Formula & Space group & Case & measured & Functional & Remark & Result \\
\hline
ZrSSe & P3m1, trigonal & - & - & optB88-vdW & - & computed direct band gap 1.208 eV \\
LiH2N & Pccn & - & - & SCAN & doubtful: it includes the strain energy of another functional's geometry & E − E(I-4) 23.79 meV/atom \\
W5SnSi9 & Fmm2 & - & - & DFT-PBE & - & computed band gap 0.00 eV \\
Ag2S & Pn-3m, cubic & - & Ag2S (P21/c): volume = 17.97 Å³/atom (diffraction) & PBE+D3 & doubtful & cell volume per atom 25.9 Å^3/atom \\
Zn3O4 & Fd-3m, cubic & - & - & MACE-MPA-0 (machine-learned potential) & - & cell volume per atom 11.1 Å^3/atom \\
TiZrPbSrO6 & Pmm2, orthorhombic & - & - & DFT-PBE & - & a-axis lattice constant 5.681 Å; unit-cell edge length b 5.705 Å; lattice parameter c 4.288 Å; mass per unit volume 6.333 g cm⁻³; mean NN distance 2.068 Å; shortest Zr–X distance (X in the first shell) 2.010 Å \\
ReMoS2Se2 & P3m1, trigonal & - & - & vdW-DF-C09 & - & DOS near EF (about ±0.2 eV) 0.492 states/eV per atom \\
In5Cu2Ag5 & P3m1, trigonal & - & - & DFT (LDA) & doubtful: it includes the strain energy of another functional's geometry & formation energy 0.13 eV/atom \\
rock-salt CdTe & Fm-3m & - & CdTe (F-43m): longitudinal speed of sound = 3.08 km/s, Debye temperature = 158 K (from elastic constants, from measured elastic constants); CdTe (zincblende, F-43m): transverse speed of sound = 1.7 km/s (300 K) & CHGNet 0.3.0 (machine-learned potential) & - & aggregate compressional wave velocity VP 2.762 km s⁻¹; S-wave velocity of the polycrystalline material 0.670 km s⁻¹; Debye temperature derived from elastic moduli 74.26 K \\
Ag4ClI3 & P3m1 & +3% shear strain between [1-100] and [0001] & - & PET-MAD-S 1.6+D3(BJ) (machine-learned potential) & - & energy relative to the unstrained structure -0.219 meV/atom; shear stress component -0.015 GPa \\
MoTiCN & R3m, rhombohedral & - & - & TPSS & doubtful: it includes the strain energy of another functional's geometry & formation energy -0.79 eV/atom \\
ordered LaCl1.5Br1.5 & Pm, monoclinic & +5.4% shear strain between [010] and [001] & - & PW91 & - & hole effective mass mh* harmonically averaged over directions 0.852 m0 \\
GaPtSc2 & Fm-3m, cubic & - & - & DFT (LDA) & - & DOS near EF (about ±0.2 eV) 0.626 states/eV per atom; Fermi velocity averaged over the Fermi surface 4.457 10⁵ m/s \\
TiTaSiGe & Pmmm & +2% biaxial strain in the (001) plane & - & DFT (LDA) & - & computed band gap 0.00 eV \\
ZnCd2MgO4 & P3m1, trigonal & - & - & DFT-r2SCAN & doubtful: it includes the strain energy of another functional's geometry & formation energy -1.68 eV/atom \\
TiZrBa2O6 & P4/mmm, tetragonal & +1.6% uniaxial strain along [110], other dimensions held & unstrained TiZrBa2O6 (alloy, Pm-3m): band gap = 3.3 eV (diffuse reflectance) & DFT-PBEsol & - & computed band gap 1.77 eV \\